DFT results

Crystal & Symmetry & System & Theory & Result & experimental value \\
\hline
CuNiBa2 & R3m & lattice parameters set to Ba2PtCu values & HSE06 & DOS within ~0.2 eV of E_F 0.734 states/eV per atom; mean Fermi velocity ⟨v_F⟩ 4.075 10⁵ m/s & - \\
AuZn5 & P-62m & -1.5% biaxial strain in the (0001) plane & r2SCAN & DOS within ~0.2 eV of E_F 0.199 states/eV per atom; E_strained − E_unstrained 4.281 meV per atom; average in-plane stress (tensile positive) -2.764 GPa & - \\
InV2N & P6_3/mmc & - & LDA & DOS within ~0.2 eV of E_F 0.803 states/eV per atom & - \\
CsF2 & I4/mmm & - & r2SCAN & DOS within ~0.2 eV of E_F 0.595 states/eV per atom; mean Fermi velocity ⟨v_F⟩ 3.924 10⁵ m/s & - \\
RuNb3 & Fm-3m & 10 GPa & r2SCAN & DOS within ~0.2 eV of E_F 0.521 states/eV per atom; mean Fermi velocity ⟨v_F⟩ 5.779 10⁵ m/s & - \\
Bi2Au2Ba & P2_1/m & lattice parameters set to BaAu2Sb2 values & r2SCAN & DOS within ~0.2 eV of E_F 0.318 states/eV per atom & - \\
Pd2ZrSr & P4/mmm & - & HSE06 & DOS within ~0.2 eV of E_F 0.555 states/eV per atom; Hill shear modulus 31.62 GPa; E_VRH 83.18 GPa; second-order elastic constant C11 138.6 GPa; second-order elastic constant C12 56.11 GPa; second-order elastic constant C13 39.34 GPa & - \\
PdNi2Zn & P4/mmm & - & r²SCAN+rVV10 & DOS within ~0.2 eV of E_F 0.663 states/eV per atom; near-E_F spin polarization -62.35 %; maximum site-projected spin moment 0.671 μ_B & - \\
CrNb5 & Cmmm & 20 GPa & r²SCAN+rVV10 & DOS within ~0.2 eV of E_F 1.097 states/eV per atom & - \\
PtMnTiHf & P4mm & - & PBEsol & DOS within ~0.2 eV of E_F 0.655 states/eV per atom; mean Fermi velocity ⟨v_F⟩ 3.802 10⁵ m/s & - \\
NbV3N4 & Pmm2 & - & HSE06 & DOS within ~0.2 eV of E_F 0.052 states/eV per atom & - \\
NbMo2VC4 & Cmmm & - & optPBE-vdW & DOS within ~0.2 eV of E_F 0.534 states/eV per atom & - \\
SrZn2GeSi & I4mm & - & PBEsol & DOS within ~0.2 eV of E_F 0.208 states/eV per atom; intraband plasma frequency ω_p (isotropic average) 4.018 eV; intraband plasma energy for polarisation parallel to the basal plane 4.387 eV; c-axis unscreened plasma energy 3.152 eV; ρ × λ (directional average) 25.36 10⁻¹⁶ Ω m²; basal-plane ρλ 21.98 10⁻¹⁶ Ω m² & - \\
Co4N & Pm-3m & under uniaxial strain of -2% in the [111] direction & r2SCAN & DOS within ~0.2 eV of E_F 0.900 states/eV per atom; near-E_F spin polarization -77.60 %; maximum site-projected spin moment 2.100 μ_B; E_strained − E_unstrained 2.199 meV per atom; stress along the uniaxial loading direction (positive for tension) -4.121 GPa & Co4N (Pm-3m): ordered moment 1.48 μB (film, for Co, 300 K, XMCD) \\
Ni3ScMg2 & P4/mmm & - & r2SCAN & DOS within ~0.2 eV of E_F 0.571 states/eV per atom & - \\
TiHf3C2N2 & P4/mmm & - & r²SCAN+SOC & DOS within ~0.2 eV of E_F 0.245 states/eV per atom & - \\